First-principles data

With PBEsol, we obtain for a (110)-oriented CoMnRhSi surface [F$\bar{4}$3m] (film 8.1 angstroms in thickness) a mean distance to the nearest neighbour of 2.414 Å, a distance between the film's outermost nuclei of 6.460 Å and a shortest distance between two atoms of 2.316 Å.
With HSE06, we obtain for a (110)-oriented Au$_{2}$CuTi surface [P4/mmm] (film 4.2 angstroms in thickness) (remark: doubtful) a net magnetic moment of 0.35 μB per atom.
With DD-r2SCANH, we obtain for a neutral O vacancy (next to 1 Ge and 1 Ti) in Ge$_{2}$O$_{8}$TiZr [P2] (24-atom host supercell) a theoretical widest gap near the Fermi level of 2.941 eV and a theoretical gap between filled and empty levels of 2.941 eV.
With r2SCAN, we obtain for a (11-20) film of La$_{2}$PdPt (film thickness ~8 Å, {110}-oriented with respect to the parent cubic axes, Y in place of the outermost La) a theoretical band gap of 0.00 eV.
With r2SCAN, we obtain for a (11$\bar{2}$0)-oriented CoCuNi$_{2}$ surface [R$\bar{3}$m] (film 3.7 angstroms in thickness) a surface energy of 2.33 J/m².
Calculations on a (110) film of HfMnRhTi (ca. 9 Å thick, outermost manganese exchanged for rhenium) with HISS yield a density of states within about 0.2 eV of the Fermi level of 0.378 states/eV per atom.
With r2SCAN, we obtain for Si substituting for As in AlAs [P42/mnm] (1 in 16) a substitution energy of 2.48 eV.
Calculations on a sheet of PtSSe [C2/m] (1 monolayer) with rVV10 yield a formation energy of -0.29 eV per atom.
With PBEsol, we obtain for a (10$\bar{1}$0)-oriented CaSn$_{2}$Te$_{3}$ surface [P$\bar{3}$m1] (film 7.7 angstroms in thickness) an ionization potential of 4.79 eV.
With N12-SX, we obtain for a (001)-oriented Li$_{2}$S$_{3}$Te surface [P2$_{1}$/c] (film 7.7 angstroms in thickness) a theoretical band gap of 1.93 eV. As measured, bulk Li2S3Te (P21/c) has a band gap of 1.95 eV (powder, diffuse reflectance).
Calculations on zircon-type O$_{4}$VYb with PBEsol yield a volume of 12.8 Å³ per atom. As measured, it has a volume of 12.87 Å³/atom (diffraction).
With r2SCAN, we obtain for Ge substituting for In in Ca2Cu3InGa4 [P-4m2] (1 in 4) a substitution energy of -0.08 eV.
Calculations on a (110)-oriented AgAu$_{2}$Nb surface [P4/mmm] (film 6.1 angstroms in thickness) with r2SCAN yield a mean distance to the nearest neighbour of 2.799 Å, a distance between the film's outermost nuclei of 4.301 Å and a shortest distance between two atoms of 2.668 Å.
With MACE-MPA-0 (machine-learned potential), we obtain for CuClI [C2/m] (remark: doubtful: it includes the strain energy of another functional's geometry) a formation energy of -0.44 eV per atom.
With PET-MAD-S 1.6 (machine-learned potential), we obtain for cryolite-type F$_{6}$Na$_{3}$Sc a formation energy of -3.55 eV per atom.
Calculations on a (110)-oriented In$_{2}$S$_{3}$ surface [Imm2] (film 11.2 angstroms in thickness) with MGGAC yield an ionization potential of 7.14 eV.
Calculations on Fe replacing Ta in Ba$_{2}$NbO$_{6}$Ta [Fm$\bar{3}$m] (substituted fraction x = 1/4) with SCAN+rVV10 (remark: doubtful: it includes the strain energy of another functional's geometry) yield a substitution energy of 1.61 eV.
With PBEsol, we obtain for BiCa$_{2}$O$_{6}$Sc [P2$_{1}$/c] a volume of 12.8 Å³ per atom.
With r2SCAN+rVV10, we obtain for a (100)-oriented BiIn$_{2}$Ti$_{5}$ surface [I4/mmm] (film 8.4 angstroms in thickness) a density of states within about 0.2 eV of the Fermi level of 0.985 states/eV per atom.
Calculations on a neutral Rb interstitial in RbTlClBr [P4/mmm] (32-atom cell) with HSE06 yield a theoretical widest gap near the Fermi level of 2.673 eV, a net spin moment of the cell of 1 μB and a largest spin moment on one atom of 0.081 μB.
With PBEsol, we obtain for Au replacing Sn in Ruddlesden-Popper Ba$_{2}$O$_{4}$Sn (substituted fraction x = 1/5) a substitution energy of 5.85 eV.
Calculations on Co replacing Ir in IrSc$_{6}$Te$_{2}$ [P31m] (substituted fraction x = 1/6) with r2SCAN yield a substitution energy of 1.95 eV.
With r2SCAN, we obtain for the (110) surface of Pt2Ni3Al5 [P2/m] (5.4 Å film) a work function of 4.41 eV.
Calculations on Pt replacing Ag (next to 11 Ag and 1 As) in Ag$_{8}$As [I4/mmm] (substituted fraction x = 1/24) with r2SCAN+SOC yield a density of states within about 0.4 eV of the Fermi level of 0.288 states/eV per atom.
Calculations on a neutral Zn vacancy in Ti6ZnSn [Pm-3] (32-atom cell) with PBEsol yield a density of states within about 0.4 eV of the Fermi level of 1.385 states/eV per atom.
Calculations on Mg replacing Be in BeLi$_{2}$SiTe$_{4}$ [I$\bar{4}$] (substituted fraction x = 1/4) with r2SCAN yield a lattice constant a of 6.345 Å, a lattice constant c of 11.26 Å, a mean distance from the doped site to its 4 nearest neighbours of 2.752 Å and a change in volume per atom of 2.799 %.
Calculations on a (10$\bar{1}$1)-oriented Eu$_{2}$O$_{2}$S surface [P$\bar{3}$m1] (film 5.9 angstroms in thickness) with HSE06 yield a largest spin moment on one atom of 6.002 μB.
With PET-OMat-S (machine-learned potential), we obtain for AsLaPt [P$\bar{6}$m2] a volume of 22.7 Å³ per atom.
Calculations on AsNbO$_{5}$ [P4/n] with HSE12+SOC yield a theoretical smallest direct gap of 5.898 eV.
With HSE06, we obtain for AsAu$_{2}$Ba$_{4}$P [P2/m] a theoretical widest gap near the Fermi level of 1.101 eV and a theoretical gap between filled and empty levels of 1.101 eV.
Calculations on NaHF2 [Pnnm] with PBEsol yield a lattice constant a of 4.708 Å, a lattice constant b of 5.548 Å and a lattice constant c of 3.424 Å.
With PBEsol, we obtain for a (11$\bar{2}$0)-oriented OSrTeZn surface [P6$_{3}$mc] (film 4.2 angstroms in thickness) a surface energy of 0.45 J/m².